Calculated properties

Task: estimate the PET-OMat-S (machine-learned potential) result for Ti6PdPt (space group Pm-3) (+2.25% biaxial strain in the (110) plane) (remark: without LO-TO splitting).
Answer: highest phonon wavenumber at q = 0 (without LO–TO splitting) 314 cm-1

Task: estimate the SevenNet-l3i5 (machine-learned potential) result for monoclinic O7 Si2 Sr1 Zr1 (space group C2) (remark: without LO-TO splitting).
Answer: highest phonon wavenumber at q = 0 (without LO–TO splitting) 941 cm-1

Task: estimate the DFT (PBEsol) result for monoclinic Cd2 P3 Sb1 Sn2 (space group C2) (remark: without LO-TO splitting).
Answer: highest phonon wavenumber at q = 0 (without LO–TO splitting) 323 cm-1

Task: estimate the EAM (force field) result for B20 PtAl (space group P213) (remark: without LO-TO splitting).
Answer: highest phonon wavenumber at q = 0 (without LO–TO splitting) 308 cm-1

Q: What does r2SCAN meta-GGA give for orthorhombic Al1 Cs1 S1 Se1 (space group Ama2) (-0.5% uniaxial strain along [001]) (remark: without LO-TO splitting)?
A: The highest phonon wavenumber at q = 0 (without LO–TO splitting) is 501 cm-1.

Task: estimate the PET-OMat-S (machine-learned potential) result for tetragonal Ca1 Mo1 Se4 (space group I4<sub>1</sub>/a) (remark: without LO-TO splitting).
Answer: highest phonon wavenumber at q = 0 (without LO–TO splitting) 333 cm-1

Task: estimate the r2SCAN+D3(BJ) result for tetragonal ordered Cs<sub>1.5</sub>Rb<sub>0.5</sub>Te (space group P-4m2) (+0.75% biaxial strain in the (001) plane) (remark: without LO-TO splitting).
Answer: highest phonon wavenumber at q = 0 (without LO–TO splitting) 82 cm-1

Q: What does optB88-vdW give for rhombohedral Bi2 P1 S1 (space group R-3m) (remark: without LO-TO splitting)?
A: The highest phonon wavenumber at q = 0 (without LO–TO splitting) is 209 cm-1.

Task: estimate the DFT-LDA result for fluorite-type PtAl2 (space group Fm-3m) (remark: without LO-TO splitting).
Answer: highest phonon wavenumber at q = 0 (without LO–TO splitting) 303 cm-1

Q: What does DFT (PBEsol) give for orthorhombic Al2 As3 In3 P2 (space group Imm2) (+1.5% shear strain between [100] and [001]) (remark: without LO-TO splitting)?
A: The highest phonon wavenumber at q = 0 (without LO–TO splitting) is 392 cm-1.

Task: estimate the HISS result for SrCa2Zn2 (space group Cmmm) (remark: without LO-TO splitting).
Answer: highest phonon wavenumber at q = 0 (without LO–TO splitting) 174 cm-1

As measured, unstrained Ba2 Cd1 O6 Te1 (Fm-3m) has a highest zone-centre phonon of 745 cm⁻¹ (powder, Raman).
Q: What does r2SCAN+D3(BJ)-ATM give for rhombohedral Ba2 Cd1 O6 Te1 (space group R-3) (+3.6% biaxial strain in the (0001) plane) (remark: without LO-TO splitting)?
A: The highest phonon wavenumber at q = 0 (without LO–TO splitting) is 682 cm-1.

Task: estimate the HSE06 hybrid DFT result for rhombohedral Pt1 Ru3 Sc2 (space group R-3m) (remark: without LO-TO splitting).
Answer: highest phonon wavenumber at q = 0 (without LO–TO splitting) 295 cm-1

Task: estimate the DFT (PBEsol) result for trigonal magnesium telluride (space group P3m1) (remark: without LO-TO splitting).
Answer: highest phonon wavenumber at q = 0 (without LO–TO splitting) 278 cm-1

Task: estimate the PET-MAD-S 1.6 (machine-learned potential) result for RuPb2 (space group I4/mcm) (at 4.5 GPa) (remark: without LO-TO splitting).
Answer: highest phonon wavenumber at q = 0 (without LO–TO splitting) 185 cm-1

Q: What does PET-OMat-S (machine-learned potential) give for tetragonal Al1 Co2 Ni1 (space group P4/mmm) (-1% uniaxial strain along [110]) (remark: without LO-TO splitting)?
A: The highest phonon wavenumber at q = 0 (without LO–TO splitting) is 346 cm-1.

Q: What does DFT (PBEsol) give for In2Ga3P5 (space group I-4m2) (remark: without LO-TO splitting)?
A: The highest phonon wavenumber at q = 0 (without LO–TO splitting) is 364 cm-1.

Q: What does MACE-MPA-0 (machine-learned potential) give for monoclinic Cd1 Se3 Te1 Zn3 (space group Cm) (+3% uniaxial strain along [001], other dimensions held) (remark: without LO-TO splitting)?
A: The highest phonon wavenumber at q = 0 (without LO–TO splitting) is 177 cm-1.

Task: estimate the SevenNet-0 (machine-learned potential) result for tetragonal Ni4 Pt1 (space group I4/m) (-4.5% uniaxial strain along [110], other dimensions held) (remark: without LO-TO splitting).
Answer: highest phonon wavenumber at q = 0 (without LO–TO splitting) 270 cm-1

When SrCuO2 (Cmcm) is measured, the highest zone-centre phonon is 580 cm⁻¹ (single crystal, polarized far-infrared reflectivity fit).
Task: estimate the PET-OMAD-S (machine-learned potential) result for tetragonal SrCuO<sub>2</sub> (remark: without LO-TO splitting).
Answer: highest phonon wavenumber at q = 0 (without LO–TO splitting) 507 cm-1

Experiment gives unstrained InAs (F-43m) a highest zone-centre phonon of 217 cm⁻¹ (at room temperature, by Raman scattering).
Task: estimate the HSE06 hybrid DFT result for rock-salt indium monoarsenide (space group Fm-3m) (+2% biaxial strain in the (001) plane, other dimensions held) (remark: without LO-TO splitting).
Answer: highest phonon wavenumber at q = 0 (without LO–TO splitting) 118 cm-1

Q: What does DFT (PBEsol) give for rhombohedral Ni1 Pd1 Sn4 (space group R-3m) (remark: without LO-TO splitting)?
A: The highest phonon wavenumber at q = 0 (without LO–TO splitting) is 169 cm-1.

Q: What does PET-OMat-S (machine-learned potential) give for rhombohedral Ni1 Si4 Ti1 (space group R-3m) (+1.5% uniaxial strain along [11-20], other dimensions held) (remark: without LO-TO splitting)?
A: The highest phonon wavenumber at q = 0 (without LO–TO splitting) is 384 cm-1.

Experiment gives unstrained LaNbO4 (monoclinic fergusonite, C2/c) a highest zone-centre phonon of 803.4 cm⁻¹ (powder, 300 K, Raman spectroscopy).
Task: estimate the r2SCAN meta-GGA result for fergusonite lanthanum orthoniobate (space group C2/c) (-1.6% uniaxial strain along [001]) (remark: without LO-TO splitting).
Answer: highest phonon wavenumber at q = 0 (without LO–TO splitting) 803 cm-1